Crystal; Symmetry; Case; Functional; Result; lab value
Cs₂CuNbSe₄; Fddd, orthorhombic; Zn at the Cu position, 25% Zn-doped; PBEsol; "length of lattice vector a 5.844 Å; b 14.29 Å; lattice parameter c 25.17 Å; average bond length at the dopant site (4 nearest neighbors) 2.437 Å; ΔV/V (per-atom volumes) 0.989 %"; -
FePt₂Ni; P4/mmm, tetragonal; Cu at the Fe position, 25% Cu-doped; PBE; "length of lattice vector a 3.866 Å; lattice parameter c 3.663 Å; average bond length at the dopant site (12 nearest neighbors) 2.698 Å; ΔV/V (per-atom volumes) -0.485 %"; -
TiAu₂; I4/mmm, tetragonal; -; PBEsol; "length of lattice vector a 3.413 Å; lattice parameter c 8.458 Å; ρ 14.89 g/cm³; mean nearest-neighbour distance 2.788 Å; shortest nearest-neighbor distance 2.788 Å"; a = 3.419, c = 8.514 Å (C11b)
CGeSi₁₄; P4̄2m, tetragonal; P at the Si position (site 4 of 5), site fraction 1/28; PBE; "length of lattice vector a 5.372 Å; lattice parameter c 10.52 Å; average distance from the dopant atom to the nearest neighboring atom 1.980 Å; ΔV/V (per-atom volumes) -0.556 %"; -
scotlandite (lead sulfite); -; -; r2SCAN; "length of lattice vector a 4.514 Å; b 5.345 Å; lattice parameter c 6.350 Å; ρ 6.474 g/cm³; mean nearest-neighbour distance 1.743 Å; conventional-cell β 105.9 °"; a = 4.505, b = 5.333, c = 6.405 Å (X-ray diffraction, on the paper's own axes), density 6.44 g/cm³ (scotlandite, monoclinic, calculated from X-ray cell)
KTiSe₂; R3m, rhombohedral; -; PBEsol; "length of lattice vector a 3.731 Å; lattice parameter c 22.87 Å; ρ 4.427 g/cm³; mean nearest-neighbour distance 2.742 Å; shortest nearest-neighbor distance 2.602 Å"; -
TaMoSe₄; P6̄m2, hexagonal; Bi at the Se position (next to 3 Mo), site fraction 1/16; rev-vdW-DF2; "length of lattice vector a 3.387 Å; lattice parameter c 13.01 Å; average bond length at the dopant site (3 nearest neighbors) 2.890 Å; ΔV/V (per-atom volumes) 1.175 %"; -
Mg₆SiGe₂; Immm, orthorhombic; -; PBEsol; "length of lattice vector a 4.492 Å; b 6.346 Å; lattice parameter c 13.46 Å"; -